Computed values

With r2SCAN, we obtain for NaS (Cmce) a cell volume per atom of 22.5 Å^3/atom. As measured, NaS (R-3m) has a volume of 26.23 Å³/atom (diffraction).
With PET-OMat-S (machine-learned potential), we obtain for Na2TlPSe4 (I-42m) (at 6 gigapascals) a cell volume per atom of 24.1 Å^3/atom.
With AM05, we obtain for CoNi2Ga3 (P4/mmm) a cell volume per atom of 11.7 Å^3/atom.
Calculations on RaPbSO6 (P312) with HSE06 yield a cell volume per atom of 15.0 Å^3/atom.
Calculations on theta-Al2O3 (biaxially strained by -1% in the (001) plane) with PBEsol yield a cell volume per atom of 9.3 Å^3/atom. In the lab, unstrained Al2O3 (C2/m) shows a volume of 9.37 Å³/atom (diffraction).
Calculations on TaWSi2As2 (P4mm) with PBEsol yield a cell volume per atom of 15.5 Å^3/atom.
Calculations on BeHg3S4 (P-43m) with r2SCAN yield a cell volume per atom of 22.6 Å^3/atom.
With LDA, we obtain for Hg2GaAl (C2/m) a cell volume per atom of 18.8 Å^3/atom.
With r2SCAN, we obtain for Mg5ZnO6 (P-6m2) a cell volume per atom of 11.0 Å^3/atom.
With PET-OMat-S (machine-learned potential), we obtain for NiAs-type PtSn (P6_3/mmc) (biaxially strained by -1.5% in the (0001) plane) a cell volume per atom of 20.4 Å^3/atom. When unstrained PtSn (P63/mmc) is measured, the volume is 19.78 Å³/atom (diffraction).
With HSE06, we obtain for TiSiO4 (I-4m2) a cell volume per atom of 9.9 Å^3/atom.
Calculations on zinc-blende CuO (-1.2% [110] uniaxial strain) with r2SCAN yield a cell volume per atom of 11.1 Å^3/atom. In experiments on unstrained CuO (C2/c), the volume is 10.13 Å³/atom (diffraction).